{"formula": "RhIrTe2", "sg": "P-3m1", "xc": "r2SCAN+rVV10", "ρ_calc [g/cm3]": 11.45, "energy above the lowest-energy combination of other phases [meV per atom]": 205, "cohesive energy [eV atom⁻¹]": 4.72, "electronic density of states at the Fermi level N(EF) [per eV per atom]": 0.53}
{"formula": "α-BiI", "sg": "C2/m", "xc": "HSE", "calculated bandgap [eV]": 1.22, "experiment": "band gap = 0.17 eV (roughly, a direct gap, at 80 K, by angle-resolved photoemission, on a single crystal)"}
{"formula": "Ta3Si2N6", "sg": "P-3m1", "xc": "r2SCAN+rVV10", "magnetic moment [μB per atom]": 0.00}
{"formula": "BeCdSi2As4", "sg": "Pc", "xc": "r2SCAN+rVV10", "average volume per atom [Å³ per atom]": 21.1}
{"formula": "B1 InSe", "xc": "r²SCAN", "magnetic moment [μB per atom]": 0.00}
{"formula": "BaTiO3", "sg": "I-43m", "xc": "HSE", "calculated smallest direct gap [eV]": 3.71, "experiment": "BaTiO3 (tetragonal, P4mm): smallest direct gap = 3.05 eV (single crystal, 298 K, from k^2 extrapolation, optical absorption edge)"}
{"formula": "rynersonite (CaTa2O6)", "xc": "r²SCAN", "magnetic moment [μB per atom]": 0.00}
{"formula": "Zr2CN", "sg": "P4/mmm", "xc": "phonons alone in PBEsol, at 300 K", "electron λ_mfp(300 K) [nm]": 9.3}
{"formula": "Nb3SiB5", "sg": "P-62m", "xc": "r2SCAN, for the best-conducting or the mean polarisation", "lowest plasmon energy ħω_p (highest-conductivity or averaged polarization) [eV]": 22.67}
{"formula": "KAg5Se", "sg": "Cmcm", "xc": "r2SCAN+rVV10", "ρ_calc [g/cm3]": 7.71, "energy above the lowest-energy combination of other phases [meV per atom]": 62, "cohesive energy [eV atom⁻¹]": 3.06, "electronic density of states at the Fermi level N(EF) [per eV per atom]": 0.15}
{"formula": "HgCrO4", "sg": "Cmcm", "xc": "r2SCAN+rVV10", "ρ_calc [g/cm3]": 6.02, "energy above the lowest-energy combination of other phases [meV per atom]": 11, "cohesive energy [eV atom⁻¹]": 3.99, "experiment": "HgCrO4 (monoclinic): density = 6.06 g/cm³ (298 K)"}
{"formula": "NaLaSnSe4", "sg": "Ama2", "xc": "HSE", "calculated smallest direct gap [eV]": 2.53}
{"formula": "Na2O2", "sg": "Pa-3", "xc": "r2SCAN+rVV10", "magnetic moment [μB per atom]": 0.00}
{"formula": "Pb2GaNbO6", "sg": "Cm", "xc": "r²SCAN", "electron effective mass m* [m_e]": 2.16}
{"formula": "SnWO4", "sg": "I41/a", "xc": "r2SCAN+rVV10", "calculated bandgap [eV]": 2.35, "experiment": "SnWO4 (β, P213): optical gap = 2.91 eV (powder, microcubes)"}
{"formula": "Ag5AsS4Cl2", "sg": "Amm2", "xc": "DD-RSH-CAM with spin-orbit coupling", "calculated minimum direct energy gap less the fundamental gap with the dielectric-dependent range-separated hybrid DD-RSH-CAM [eV]": 0.10}
{"formula": "brannerite-type CdV2O6", "xc": "HSE", "calculated smallest direct gap [eV]": 3.68}
{"formula": "BiHgI5", "sg": "P4/n", "xc": "r2SCAN+rVV10", "ρ_calc [g/cm3]": 5.95, "cohesive energy [eV atom⁻¹]": 1.89}
{"formula": "CsHgScSe3", "sg": "Pnma", "xc": "HSE", "calculated smallest direct gap [eV]": 2.04}
{"formula": "CaRu2P2", "sg": "I4/mmm", "xc": "r²SCAN", "electrical resistivity due to phonon scattering at 300 K in the direction of highest conductivity, calculated with r²SCAN [μΩ cm]": 16.57, "ρ_max/ρ_min over crystal directions in r2SCAN": 1.32, "phonon-limited resistivity at 77 K from the Ziman formula (r2SCAN) [μΩ cm]": 2.86, "phonon-limited temperature coefficient of resistivity α (r2SCAN, 300 K) [% per K]": 0.38, "Drude relaxation time at 300 K (r2SCAN) [fs]": 14.1, "plasma energy ħω_p (r2SCAN) [eV]": 4.20}
{"formula": "Na3HO", "sg": "R-3", "xc": "rev-vdW-DF2", "average volume per atom [Å³ per atom]": 16.5}
{"formula": "BiInTe2", "sg": "R-3m", "xc": "HSE", "magnetic moment [μB per atom]": 0.00}
{"formula": "Th(CN2)2", "sg": "I4/mcm", "xc": "HSE", "calculated smallest direct gap [eV]": 3.06}
{"formula": "ThMgH6", "sg": "R-3m", "case": "temperature: 600, doping: 21", "xc": "r2SCAN's bands with HSE06's correction to the gap (with spin-orbit coupling)", "calculated signed energy gap Eg including SOC (negative for overlapping bands) [eV]": 3.36}
{"formula": "BaVO3F", "sg": "Pnma", "xc": "r²SCAN", "highest Γ-point phonon frequency without LO–TO splitting [cm-1]": 1005, "differential Raman cross-section per unit volume of the most intense peak between 120 and 400 cm⁻¹ [10⁻⁹ per cm and steradian]": 124.1, "total Raman scattering efficiency in the 120–400 cm⁻¹ range (excluding LO modes) [10⁻⁹ per cm and steradian]": 524.5, "peak area of the strongest Raman mode in the 120–400 cm⁻¹ region normalized to the area of the entire spectrum [%]": 3}
{"formula": "suredaite (PbSnS3)", "xc": "r2SCAN+rVV10", "electron effective mass for density of states calculations [m_e]": 1.60, "effective electron mass mn* in the direction of lowest mass [m_e]": 0.35, "maximum directional electron effective mass [m_e]": 5.39, "interband spacing to the next-higher band at the electron band edge [eV]": 0.02, "hole density-of-states effective mass [m_e]": 1.40, "minimum eigenvalue of the hole effective-mass tensor [m_e]": 0.44}
{"formula": "CaAlSi", "sg": "I41md", "xc": "r2SCAN+rVV10", "average volume per atom [Å³ per atom]": 21.8}
{"formula": "Y8Ru4N3", "sg": "P4mm", "xc": "r2SCAN+rVV10", "charge-current spin polarization Pj (majority spin positive) [%]": -19, "rms Fermi velocity [10⁵ m/s]": 3.27, "min. plasma freq. over all directions [eV]": 0.68, "ρ0λ [10⁻¹⁶ Ω m²]": 26.9, "(ρλ)_min (best transport axis) [10⁻¹⁶ Ω m²]": 18.6, "ρ0λ along the worst transport axis [10⁻¹⁶ Ω m²]": 256.1}
{"formula": "BaMgH4", "sg": "Cmcm", "xc": "r²SCAN", "E_form [eV atom⁻¹]": -0.50}
{"formula": "AlAsO4", "sg": "Cmmm", "case": "compare: structure", "xc": "PBE against the same structure", "E_PBE − E_PBE(lower structure in the trial's report) [meV per atom]": 60}
{"formula": "CaLuNi", "sg": "Cmcm", "xc": "r²SCAN", "average volume per atom [Å³ per atom]": 25.9}
{"formula": "Th3SiC", "sg": "Cmcm", "xc": "PBEsol, Reuss's bound at 300 K", "bulk modulus in the Reuss approximation at 300 K calculated with the PBEsol functional [GPa]": 90}